Within PBEsol+D3(BJ), a neutral Zn vacancy defect (site 1 of 4) in MgZn4O5 (magnesium zinc oxide) (#160) (periodic cell with 30 atoms) (remark: doubtful: the moment doesn't fit the electron count, so bands are partly filled on this k-mesh) is found to have a calculated widest gap near the Fermi level of 1.164 eV and a calculated gap between filled and empty levels of 0.000 eV. Experimentally, Zn0.8Mg0.2O (alloy, wurtzite, P63mc) has an optical gap of 3.75 eV (film, 300 K, nominal composition, Mg fraction 0.1725 by EDX, Tauc plot of absorption).

Within GGA-PBEsol, a (010) slab of HfTi3N2 (hafnium titanium nitride) (#38) (13.9 Å slab) is found to have a surface energy of 2.42 J/m².

Within PBE0@PBE, Mg3SnPb2S3Se3 (Cm) is found to have a calculated band gap of 1.76 eV.

A neutral W-on-Ir antisite in WRuIr2O8 (tungsten ruthenium iridium oxide) (#65) (periodic cell with 24 atoms) was studied in LAK, where its density of states within about 0.4 eV of the Fermi level equals 0.263 states/eV per atom.

A sheet of SnBiSbTe4 (R3m) (2 layers) was studied in r2SCAN+rVV10 (remark: doubtful), where its electron affinity equals 4.39 eV.

A (110) slab of Co-Ag-Cu compound CoAg2Cu (#99) (5.8 Å slab) was studied in MACE-MPA-0 (machine-learned potential), where its surface energy equals 1.01 J/m².

A (110) slab of InAs (indium arsenide) (around 11 angstroms thick, outermost arsenic swapped out for antimony) was studied in GGA-PBEsol, where its ionization potential equals 4.48 eV.

Li2O (lithium oxide) (#225) was studied in GGA-PBEsol, where its volume equals 8.0 Å³ per atom. Experiment gives it a volume of 8.26 Å³/atom (diffraction).

the Pt-Cu-Al compound PtCuAl4 (#97) was studied in GGA-PBE, where its density of states within about 0.4 eV of the Fermi level equals 0.373 states/eV per atom.

Within LDA, a neutral P vacancy defect in In3GaPSb3 (#38) (periodic cell with 32 atoms) is found to have a calculated gap between filled and empty levels of 0.000 eV.

Within GGA-PBEsol, ThCr2Si2-type BaRh2As2 is found to have a formation energy of -0.81 eV per atom.

AlGa3N4 (Pm-3m) was studied in LDA, where its energy of mixing from AlN and GaN in the Fm-3m structure equals 25.71 meV/atom.

O-site F in MgO (magnesium oxide) (doped with 25% fluorine) was studied in r²SCAN, where its lattice constant a equals 4.364 Å, its mean distance from the doped site to its 6 nearest neighbours equals 2.182 Å and its change in volume per atom equals 12.57 %.

IrNiSi2 (Pmn21) was studied in PET-OMat-S (machine-learned potential), where its bulk modulus equals 186 GPa.

A (11-20) slab of Cd3ZnSe4 (cadmium zinc selenide) (#156) (6.3 Å slab) was studied in HSE06@PBE, where its calculated band gap equals 2.70 eV.

Within revPBE, the (110) chalcopyrite CuInS2 surface (#122) (3.9 Å slab) is found to have an ionization potential of 5.28 eV. As measured, CuInS2 (I-42d) has an ionisation energy of 5.05 eV.

Cr-site Mn in C15 NbCr2 (#227) (substitution level 1/16) was studied in GGA-PBE, where its substitution energy equals -0.15 eV.

Within GGA-PBEsol, Re2RuPtSi2 (rhenium ruthenium platinum silicide) (#31) is found to have a volume of 13.6 Å³ per atom.

Within GGA-PBEsol, the (11-20) CGeSi6 surface (#156) (3.7 Å slab) is found to have an electron affinity of 4.31 eV.

Within LDA, neutral interstitial Cs in CsGaS2-mC16 (periodic cell with 32 atoms) is found to have a net spin moment of the cell of 0.983 μB and a largest spin moment on one atom of 0.423 μB.

Within GGA-PBE, a (001) slab of Cu-Al compound Cu3Al2 (#12) (12.9 Å slab) is found to have a calculated band gap of 0.00 eV. Measurements on bulk Cu3Al2 (δ) find a band gap of 0 eV (metallic, no gap).

The (110) surface of Th3B2C3 (P2/m) (7.8 Å film) was studied in r²SCAN, where its work function equals 2.65 eV.

Within GGA-PBEsol, Se-site P (next to 3 Cd and 1 Mn) in CdMnSe2 (cadmium manganese selenide) (#8) (substitution level 1/16) is found to have a net spin moment of the cell of 1 μB and a largest spin moment on one atom of 4.011 μB.

Cd-site Ga in SrCd2PAs (#99) (substitution level 1/12) was studied in r2SCAN+SOC (remark: doubtful: it includes the strain energy of another functional's geometry), where its substitution energy equals 0.68 eV.

A freestanding sheet of MgI2 (magnesium iodide) was studied in r²SCAN, where its lattice constant a equals 4.186 Å and its height between the outermost atoms equals 3.331 Å.

Within LDA, a (11-20) slab of ScInN2 (scandium indium nitride) (#156) (7.1 Å slab) is found to have an ionization potential of 4.75 eV.

Within PET-MAD-S 1.6 (machine-learned potential), ThRhSi3 (thorium rhodium silicide) (#107) is found to have a volume of 17.4 Å³ per atom.

A freestanding sheet of WMoTe4 (tungsten molybdenum telluride) (#31) (thickness of 2 layers) was studied in PBE+D3(BJ), where its work function equals 4.39 eV.

N-site C (next to 3 Ge) in Ge3Si3N8 (#174) (substitution level 1/16) was studied in GGA-PBEsol, where its calculated widest gap near the Fermi level equals 1.746 eV and its calculated gap between filled and empty levels equals 0.174 eV.

Ag substituting for Ca in CaIn2O4 (I41/amd) (1 in 4) was studied in MACE-MPA-0 (machine-learned potential), where its substitution energy equals 6.29 eV.

The (001) surface of GaNbSi2 (P21) (10.0 Å film) was studied in GGA-PBE, where its density of states within about 0.2 eV of the Fermi level equals 0.398 states/eV per atom.

Within r²SCAN, the (001) MnP-type PtSi surface (8.9 Å slab) (remark: doubtful: it includes the strain energy of another functional's geometry) is found to have a surface energy of 1.60 J/m².